Calculated properties

Within DFT (LDA), CoAuGa3 (#156) is found to have a mass per unit volume of 10.40 g cm⁻³, a mean nearest-neighbour distance of 2.442 Å, an a-axis lattice constant of 4.095 Å, a unit cell dimension c of 5.112 Å and an average first-shell bond length around the Ga site of 2.632 Å.

Cu6S4SeTe (#156) was studied in DFT-PBEsol, where its mass per unit volume equals 5.409 g cm⁻³, its mean nearest-neighbour distance equals 2.244 Å, its a-axis lattice constant equals 3.661 Å, its unit cell dimension c equals 18.94 Å and its average Cu-site bond length (4 nearest neighbors) equals 2.295 Å.

Within DFT-PBEsol, CoAuC4 (#166) is found to have a mass per unit volume of 8.982 g cm⁻³, a mean nearest-neighbour distance of 1.989 Å, an a-axis lattice constant of 3.251 Å, a unit cell dimension c of 18.42 Å and an average Au-site bond length (8 nearest neighbors) of 2.269 Å.

Measurements on CuO (tenorite, C2/c) find a density of 6.4 g/cm³. CuO (#136) was studied in DFT-r2SCAN, where its mass per unit volume equals 5.639 g cm⁻³, its mean nearest-neighbour distance equals 1.901 Å, its a-axis lattice constant equals 5.589 Å, its unit cell dimension c equals 2.999 Å and its average Cu-site bond length (4 nearest neighbors) equals 1.935 Å.

Within rev-vdW-DF2, VMoSe4 (#187) is found to have a mass per unit volume of 6.318 g cm⁻³, a mean nearest-neighbour distance of 2.516 Å, an a-axis lattice constant of 3.311 Å, a unit cell dimension c of 12.81 Å and an average V-site bond length (6 nearest neighbors) of 2.491 Å.

Within DFT-PBEsol, PdCoGe2 (#25) is found to have a mass per unit volume of 9.320 g cm⁻³, a mean nearest-neighbour distance of 2.437 Å, an a-axis lattice constant of 3.252 Å, a cell length b of 3.370 Å, a unit cell dimension c of 5.050 Å and an average Co-site bond length (10 nearest neighbors) of 2.644 Å.

CeGa3B3 (R3m) was studied in DFT-PBEsol, where its mass per unit volume equals 5.356 g cm⁻³, its mean nearest-neighbour distance equals 1.970 Å, its a-axis lattice constant equals 7.434 Å, its unit cell dimension c equals 7.417 Å and its average Ce-site bond length (3 nearest neighbors) equals 2.770 Å.

Ag3SiP7 (#11) was studied in DFT-r2SCAN, where its mass per unit volume equals 4.591 g cm⁻³, its mean nearest-neighbour distance equals 2.276 Å, its a-axis lattice constant equals 6.201 Å, its cell length b equals 10.98 Å, its unit cell dimension c equals 6.310 Å and its lattice parameter β (conventional cell) equals 106.9 °.

ScY2AlN4 (#111) was studied in DFT-PBEsol, where its mass per unit volume equals 4.269 g cm⁻³, its mean nearest-neighbour distance equals 2.051 Å, its a-axis lattice constant equals 4.972 Å, its unit cell dimension c equals 4.811 Å and its average Y-site bond length (4 nearest neighbors) equals 2.231 Å.

In the lab, LuB6 (Pm-3m) shows a density of 5.701 g/cm³ (X-ray density) and a = 4.11 Å (cubic, CsCl type). LuB6 (#221) was studied in DFT-r2SCAN, where its mass per unit volume equals 5.915 g cm⁻³, its mean nearest-neighbour distance equals 1.810 Å, its a-axis lattice constant equals 4.068 Å and its average Lu-site bond length (24 nearest neighbors) equals 2.988 Å.

Within DFT-PBE, NbZr2SiO8 (P-4m2) is found to have a mass per unit volume of 5.463 g cm⁻³, a mean nearest-neighbour distance of 1.981 Å, an a-axis lattice constant of 3.510 Å, a unit cell dimension c of 10.64 Å and an average Si-site bond length (4 nearest neighbors) of 1.927 Å.

Sr2ZrSnO6 (#123) was studied in DFT-PBE, where its mass per unit volume equals 5.614 g cm⁻³, its mean nearest-neighbour distance equals 2.231 Å, its a-axis lattice constant equals 4.156 Å, its unit cell dimension c equals 8.242 Å and its average Sr-site bond length (12 nearest neighbors) equals 2.930 Å.

Within DFT-PBEsol, Sc2InAl2N5 (#160) (R3m-ordered, unlike-pair fraction 25%) is found to have a mass per unit volume of 5.286 g cm⁻³ and a mean nearest-neighbour distance of 2.147 Å.

Within DFT-PBEsol, ordered Si0.25Ge0.75C (#215) (-1% [001] uniaxial strain) is found to have a mass per unit volume of 5.344 g cm⁻³, a mean nearest-neighbour distance of 1.924 Å, a minimum distance from C to its nearest neighbors of 1.897 Å, a longest C–X distance (X = first-shell neighbor) of 1.969 Å and an average strain perpendicular to the loading direction of 0.270 %.

Na2YAuI6 (Fm-3m) was studied in DFT-PBE, where its mass per unit volume equals 4.180 g cm⁻³, its mean nearest-neighbour distance equals 3.250 Å, its a-axis lattice constant equals 12.02 Å and its average I-site bond length (2 nearest neighbors) equals 3.005 Å.

Experimentally, LiRhAl2 (Fm-3m) has a = 5.977 Å (diffraction). LiRhAl2 (#225) was studied in DFT-r2SCAN, where its mass per unit volume equals 5.055 g cm⁻³, its mean nearest-neighbour distance equals 2.595 Å, its a-axis lattice constant equals 5.993 Å and its average Al-site bond length (8 nearest neighbors) equals 2.595 Å.

Bi2OSeCl2 (#115) was studied in DFT-PBEsol, where its mass per unit volume equals 7.180 g cm⁻³, its mean nearest-neighbour distance equals 2.828 Å, its a-axis lattice constant equals 4.271 Å, its unit cell dimension c equals 7.402 Å and its average Se-site bond length (4 nearest neighbors) equals 2.635 Å.

Ga3PSb2 (#119) was studied in DFT-PBEsol, where its mass per unit volume equals 5.255 g cm⁻³, its mean nearest-neighbour distance equals 2.521 Å, its a-axis lattice constant equals 4.159 Å, its unit cell dimension c equals 17.67 Å and its average P-site bond length (4 nearest neighbors) equals 2.437 Å.

Within rev-vdW-DF2, Co2PCl (#160) is found to have a mass per unit volume of 4.624 g cm⁻³, a mean nearest-neighbour distance of 2.203 Å, an a-axis lattice constant of 3.422 Å, a unit cell dimension c of 19.58 Å and an average first-shell bond length around the Co site of 2.227 Å.

Experimentally, LiGaSe2 (Pna21) has a density of 4.24 g/cm³ (single crystal, calculated from X-ray cell). Within DFT-PBEsol, LiGaSe2 (#160) is found to have a mass per unit volume of 4.253 g cm⁻³, a mean nearest-neighbour distance of 2.373 Å, an a-axis lattice constant of 3.985 Å, a unit cell dimension c of 19.98 Å and an average Se-site bond length (4 nearest neighbors) of 2.466 Å.

InGa3Sb3As (#156) was studied in DFT-PBEsol, where its mass per unit volume equals 5.557 g cm⁻³, its mean nearest-neighbour distance equals 2.607 Å, its a-axis lattice constant equals 4.301 Å, its unit cell dimension c equals 14.25 Å and its average Sb-site bond length (4 nearest neighbors) equals 2.682 Å.

Within DFT-PBEsol, InGaAl2P4 (#156) (P3m1-ordered, unlike-pair fraction 10%) is found to have a mass per unit volume of 3.494 g cm⁻³, a mean nearest-neighbour distance of 2.384 Å, an a-axis lattice constant of 3.921 Å and a unit cell dimension c of 25.87 Å.

In experiments on S (phase not stated) at ambient pressure, the density is 2.08 g/cm³ (one of several solid forms). S (#221) (at 4.5 gigapascals) was studied in DFT-PBEsol, where its mass per unit volume equals 3.398 g cm⁻³, its mean nearest-neighbour distance equals 2.502 Å and its shortest S–X distance (X any atom) equals 2.502 Å.

HfZrSiO6 (P3m1) was studied in DFT-PBE, where its mass per unit volume equals 7.188 g cm⁻³, its mean nearest-neighbour distance equals 2.001 Å, its a-axis lattice constant equals 3.586 Å, its unit cell dimension c equals 8.171 Å and its average Si-site bond length (8 nearest neighbors) equals 2.036 Å.